Simulation summary

NaIn2As2 in C2/m, No. 12 by r2SCAN+rVV10 => net magnetization 0.00 μB/atom
CeIrPt2B in P4mm, No. 99 by r²SCAN => net magnetization 0.00 μB/atom
BaMn4Cl12 in Im-3 by r2SCAN+U+rVV10 => net magnetization 1.06 μB/atom
Sr3Nd4O9 in Cc, No. 9 by r2SCAN0 (remark: 4f moments left out) => net magnetization 0.00 μB/atom
CuMgS3 in C2/c, No. 15 by r²SCAN => net magnetization 0.00 μB/atom
ordered AgGaSe0.5S1.5 in C2, No. 5 by HSE06 => net magnetization 0.00 μB/atom
NaCo2(SeO4)2(OH)·H2O in Cm, No. 8 by r2SCAN+U => net magnetization 0.00 μB/atom
LiVP2O7 in P2_1, No. 4 by r2SCAN+rVV10 => net magnetization 0.18 μB/atom
La2ReO5 in I4/m, No. 87 by r2SCAN+rVV10 => net magnetization 0.00 μB/atom
Ba5Bi3F in Pnma by r2SCAN+rVV10 => net magnetization 0.00 μB/atom
ZnIn2SnP4 in I-4 by r2SCANh => net magnetization 0.00 μB/atom
AgCl2 in C2/m, No. 12 by r2SCAN+rVV10 => net magnetization 0.00 μB/atom
MgInBr3 in Pnma, No. 62 by r2SCAN+rVV10 => net magnetization 0.00 μB/atom
Mn6Rh6Ga3Ge in R-3m by r²SCAN (remark: the magnetic order is undecided) => net magnetization 0.12 μB/atom
YbZn2Sb2 in P-3m1, No. 164 by r²SCAN => net magnetization 0.00 μB/atom
Hf2CuSi2 in C2/m, No. 12 by r²SCAN => net magnetization 0.00 μB/atom
ordered MgSe0.5S0.5 in P-4m2, No. 115 by r²SCAN => net magnetization 0.00 μB/atom
GaP by HSEsol => net magnetization 0.00 μB/atom
Ni2In-type MnPtGa by r²SCAN => net magnetization 1.36 μB/atom [measured: saturation moment per atom 0.8767 μB (Ni2In type, powder, 4 K, VSM magnetometry)]
In2AlN3 in Cmc2_1, No. 36 by GGA-PBEsol => net magnetization 0.00 μB/atom
Y3CoO6 in R-3, No. 148 by r²SCAN => net magnetization 0.00 μB/atom
Na2PdO2 in Immm, No. 71 by HSE06+D3 => net magnetization 0.00 μB/atom
Nd2RhCu in P2_1/m, No. 11 by r²SCAN (remark: 4f moments left out) => net magnetization 0.00 μB/atom
BaRhSn in P2_1/c, No. 14 by r²SCAN => net magnetization 0.00 μB/atom
Zr2TaTe6 in C2/m, No. 12 by rev-vdW-DF2 => net magnetization 0.00 μB/atom
PrTb3 in P6_3/mmc, No. 194 by r²SCAN (remark: 4f moments left out; the magnetic order is undecided) => net magnetization 0.00 μB/atom
TiOF in P4/mmm, No. 123 by r2SCAN+rVV10 (remark: the magnetic order is undecided) => net magnetization 0.00 μB/atom
PtGe2 in Fm-3m, No. 225 by r²SCAN => net magnetization 0.00 μB/atom
K3Ni2O4 in Cmcm by r2SCAN+U (remark: the magnetic order is undecided) => net magnetization 0.11 μB/atom
PdSe in P42/m by r²SCAN => net magnetization 0.00 μB/atom
ordered CdSe0.25S0.75 in Pmn2_1, No. 31 by r2SCAN+rVV10 => net magnetization 0.00 μB/atom
Ti2Nb5 in C2/m, No. 12 by r²SCAN => net magnetization 0.00 μB/atom